Task: estimate the MACE-MPA-0 (machine-learned potential) result for AgCu2Al (F-43m, #216).
Answer: lowest ω_opt(Γ) (< 0 if imaginary) 118.4 cm^-1

Q: What does RPBE give for KNaCl2 (R-3m, #166)?
A: The lowest ω_opt(Γ) (< 0 if imaginary) is 86.95 cm^-1.

Task: estimate the PET-OMAD-S (machine-learned potential) result for tetragonal BaTiO3 ((001) in-plane biaxial strain of -1.5%).
Answer: lowest ω_opt(Γ) (< 0 if imaginary) 121.0 cm^-1

Q: What does GGA-PBE give for Cd2SeTe (P3m1, #156) ((0001) in-plane biaxial strain of -1.5%)?
A: The lowest ω_opt(Γ) (< 0 if imaginary) is 32.37 cm^-1.

Q: What does PET-OMat-S (machine-learned potential) give for NiCuAl2 (Imm2, #44)?
A: The lowest ω_opt(Γ) (< 0 if imaginary) is 135.8 cm^-1.

Task: estimate the PET-OMat-S (machine-learned potential) result for hcp Ag ((0001) in-plane biaxial strain of +1.5%).
Answer: lowest ω_opt(Γ) (< 0 if imaginary) 72.83 cm^-1

Q: What does SevenNet-l3i5 (machine-learned potential) give for CdGe2Te3 (P-3m1, #164)?
A: The lowest ω_opt(Γ) (< 0 if imaginary) is -58.36 cm^-1.

Task: estimate the PET-OMAD-S (machine-learned potential) result for Ge3C (P3m1, #156).
Answer: lowest ω_opt(Γ) (< 0 if imaginary) -232.5 cm^-1

Q: What does PET-MAD-S 1.6 (machine-learned potential) give for SrZrAs2 (R-3m, #166)?
A: The lowest ω_opt(Γ) (< 0 if imaginary) is 106.9 cm^-1.

Task: estimate the PET-MAD-S 1.6 (machine-learned potential) result for GeSi3 (R3m, #160) ((0001) in-plane biaxial strain of +4.5%).
Answer: lowest ω_opt(Γ) (< 0 if imaginary) 99.73 cm^-1

Task: estimate the GGA-PBEsol result for GaAlN2 (P3m1, #156) (uniaxial strain ∥ [0001]: +2%, transverse dimensions constant).
Answer: lowest ω_opt(Γ) (< 0 if imaginary) 115.7 cm^-1, mean electronic dielectric constant ε∞ 5.216, orientationally averaged refractive index in the long-wavelength limit 2.284 and optical anisotropy Δn (ne − no) 0.054
Experimentally, Al0.5Ga0.5N (alloy, P63mc) has an electronic permittivity of 4.4 (film, in the basal plane, infrared ellipsometry).

Task: estimate the PET-OMat-S (machine-learned potential) result for Mn2NiAuSb2 (R3m, #160).
Answer: lowest ω_opt(Γ) (< 0 if imaginary) 55.12 cm^-1